orthorhombic Ag2SnSSe2 [#36], sheared by +2.25% between the [010] and [100] axes; HSE; computed smallest direct gap: 0.956 eV; strain energy per atom: 0.528 meV per atom; shearing stress (τ): 0.274 GPa
rhombohedral NbVRu3Pb2 [#160], using the NbVRu3Ge2 cell parameters; mBEEF (remark: doubtful: the gap is so narrow that the bands may be crossed or inverted); computed smallest direct gap: 0.813 eV
monoclinic Ba2Bi2O7 [#12], -3.6% biaxial strain in (010), no Poisson relaxation; HSE; computed smallest direct gap: 3.010 eV
triclinic C18H10Cl2O2S2 [#2], under an applied pressure of 3 GPa; DFT-LDA; computed smallest direct gap: 1.116 eV; vs expt.: C18H10Cl2O2S2 (P-1) at ambient pressure: optical gap 2.08 eV (295 K, optical spectroscopy)
monoclinic CsY5S8 [#12]; HSE; computed smallest direct gap: 3.280 eV
cubic AlN [#225], -3% uniaxial deformation along [110], cell otherwise fixed; DFT-LDA; computed smallest direct gap: 6.415 eV; vs expt.: AlN (F-43m): smallest direct gap 5.93 eV (film, spectroscopic ellipsometry)
In5AlAs2P4 [P1], +0.5% biaxial strain in the (010) plane; HSE; computed smallest direct gap: 1.451 eV; orientationally averaged effective hole mass (harmonic average): 0.234 m_e; strain energy per atom: 0.460 meV per atom; average in-plane stress (tensile positive): 0.576 GPa
monoclinic K2PbCd2Te4 [#12]; B1WC; computed smallest direct gap: 2.158 eV